First-principles data

Formula & Symmetry & System & experimental value & Functional & Remark & Result \\
\hline
Ga3Al2BAsSb5 & P1 & neutral B interstitial, 24-atom cell & - & DFT-r2SCAN & - & computed largest gap near E$_F$ 0.398 eV; computed E$_{LUMO}$ − E$_{HOMO}$ 0.000 eV \\
IrCoGeSi & P2$_1$ & - & - & DFT-PBEsol & doubtful & Hill-averaged shear modulus G$_H$ 77.04 GPa; isotropic Young's modulus in the Voigt–Reuss–Hill (VRH) scheme 207.5 GPa; isotropic Poisson ratio (VRH) 0.347; speed of sound (longitudinal, polycrystalline) 5.326 km s⁻¹; speed of sound (shear waves, polycrystal) 2.580 km s⁻¹; Debye temperature Θ$_D$ from the average sound velocity 370.8 K \\
RuCoAl & Cmcm & - & - & DFT-PBEsol & - & net magnetic moment μ 0.64 μB/atom \\
TiTaC$_2$ & R$\bar{3}$m & (11$\bar{2}$0)-oriented surface, 6.2 Å slab & - & PET-OMAD-S (machine-learned potential) & - & surface energy σ 3.84 J/m² \\
ZrTi2N2O & I4mm & (110) surface, 6.6 Å film & - & DFT-PBEsol & - & surface energy σ 1.28 J/m² \\
ordered In$_{0.5}$Al$_{0.5}$Se & - & ultrathin sheet & - & DFT-PBE & doubtful & E$_{vac}$ − E$_{CBM}$ 3.66 eV \\
CaF$_2$ & I4/mmm & with +1% equibiaxial strain applied parallel to (001) & unstrained CaF2 (Fm-3m): band gap 12.0 eV & DFT-r2SCAN & - & computed largest gap near E$_F$ 7.631 eV; computed E$_{LUMO}$ − E$_{HOMO}$ 7.631 eV \\
ordered Zn$_{0.125}$Hg$_{0.375}$Cd$_{0.5}$Te & C2 & - & - & PBEsol+D3(BJ) & doubtful: the gap is so narrow that the bands may be inverted & electron effective mass m* 0.02 mₑ \\
TiBr$_3$ & - & ultrathin sheet & - & DFT-PBE & - & largest on-site spin moment 0.772 μ_B \\
ordered In$_{0.5}$Ga$_{1.5}$BP$_3$ & P3m1 & neutral V$_{P}$ (site 5 of 6), 36 atoms/cell & - & r2SCANh & doubtful & total magnetization of the cell 0.500 μ_B; largest on-site spin moment 0.136 μ_B \\
In$_2$AlP$_2$Sb & Imm2 & neutral In$_{Al}$, 30 atoms/cell & - & DFT-PBEsol & - & computed largest gap near E$_F$ 0.327 eV; computed E$_{LUMO}$ − E$_{HOMO}$ 0.327 eV \\
ordered W$_{0.5}$Mo$_{0.5}$S$_2$ & P$\bar{3}$m1 & neutral V$_{S}$ (site 3 of 4), 36-atom supercell, elemental reference states & - & MACE-MPA-0 (machine-learned potential) & doubtful: it includes the strain energy of another functional's geometry & formation energy 2.43 eV \\
Ga2Al4As2PSb3 & Pm & - & - & PBE+D3(BJ) & - & computed energy band gap 0.35 eV \\
trigonal BaSi2 & P-3m1 & - & BaSi2 (Pnma): formation enthalpy -140 kJ/mol, or -0.484 eV/atom (powder, Knudsen effusion vapour pressures) & DFT (LDA) & doubtful: it includes the strain energy of another functional's geometry & ΔH$_f$ -0.44 eV/atom \\
ilmenite CoTiO$_3$ & - & - & a = 5.06, c = 13.892 Å (single crystal, 100 K, single-crystal X-ray diffraction), density 5 g/cm³ (rhombohedral, 298 K) & DFT-PBE & - & lattice constant a 5.063 Å; unit-cell edge length c 14.00 Å; D$_{calc}$ 4.963 g/cc; average distance from each atom to its closest neighbor 1.917 Å; minimum interatomic distance 1.885 Å \\
CuPt-ordered GaAs$_{0.5}$Sb$_{0.5}$ & R3m & - & - & DFT (LDA) & doubtful: it includes the strain energy of another functional's geometry & ΔH$_f$ -0.17 eV/atom \\
TaMoN2 & P3m1 & neutral Ta vacancy (site 1 of 2), 32-atom cell & - & DFT-PBE & - & average outward displacement of the defect's nearest neighbors 0.059 Å; maximum host-atom displacement Δr$_{max}$ 0.187 Å \\
BiPO$_4$ & Cmcm & (001)-oriented surface, 10.8 Å slab & - & DFT (LDA) & - & computed minimum direct band gap 3.639 eV \\
Fe$_2$GaN$_3$ & Imm2 & (010)-oriented surface, 9.4 Å slab & - & DFT-PBE & doubtful & workfunction 5.59 eV \\
W$_3$S$_4$Se$_2$ & Cm & - & - & LAK & doubtful & electron effective mass m* 0.54 mₑ \\
ordered Ge$_{0.5}$Si$_{0.5}$O$_2$ & Cmmm & Al$_{Ge}$, 1 out of 4 & - & DFT-PBEsol & - & lattice constant a 6.042 Å; b 6.146 Å; unit-cell edge length c 2.775 Å; mean dopant-site bond length (CN = 6) 1.880 Å; change in cell volume per atom -0.401 % \\
ordered In$_{0.5}$Al$_{0.5}$P & - & film with its surfaces parallel to the (11$\bar{2}$0) planes, film thickness ~8 Å, {110}-oriented with respect to the parent cubic axes & - & HSE03 & - & computed energy band gap 2.00 eV \\
TaNbN2 & P-6m2 & neutral Nb vacancy, 36-atom cell, from the pure elements & - & DFT-r2SCAN & doubtful: it includes the strain energy of another functional's geometry & formation energy 3.53 eV \\
ordered W$_{0.5}$Mo$_{0.5}$Si$_2$ & Cmme & neutral W$_{Mo}$, 36-atom supercell, elemental reference states & - & DFT-PBEsol & - & formation energy 0.47 eV \\
hcp Ti & - & Mg$_{Ti}$, doped with 2.78% magnesium & - & DFT-r2SCAN & - & lattice constant a 2.937 Å; unit-cell edge length c 4.652 Å; mean dopant-site bond length (CN = 12) 2.927 Å; change in cell volume per atom 0.426 % \\
ordered Mg$_{0.5}$Zn$_{0.5}$O & R3m & Ag$_{Zn}$ (site 2 of 2), 1 out of 8 & - & DFT-r2SCAN & - & total magnetization of the cell 1 μ_B; largest on-site spin moment 0.305 μ_B \\
ScBiO$_2$Se & Cmcm & - & - & DFT-PBEsol & - & computed energy band gap 0.93 eV \\
NbMoPt4Si6 & Pm & Co substituting for Pt (site 3 of 4), 1 in 8 & - & DFT-PBE & doubtful: it includes the strain energy of another functional's geometry & energy of substitution 1.04 eV \\
lonsdaleite Si & - & (11$\bar{2}$0)-oriented surface, 11.5 Å thick hydrogen-passivated film & - & DFT-PBE & - & E$_{vac}$ − E$_{CBM}$ 3.49 eV \\
CdHgS2 & P3m1 & (11-20) surface, 4.1 Å film & - & DFT-PBEsol & - & E$_{vac}$ − E$_{CBM}$ 4.01 eV \\
wurtzite ZnTe & P6$_3$mc & (11$\bar{2}$0)-oriented surface, 6.4 Å slab & ZnTe (P63mc): optical gap 3.13 eV (nanostructure, 1.5 nm, (11-20) face, UV-Vis absorption) & DFT (LDA) & - & computed energy band gap 1.82 eV \\
LiBaBi & P$\bar{6}$m2 & (11$\bar{2}$0)-oriented surface, 12.1 Å slab & - & DFT-r2SCAN & - & computed energy band gap 0.32 eV \\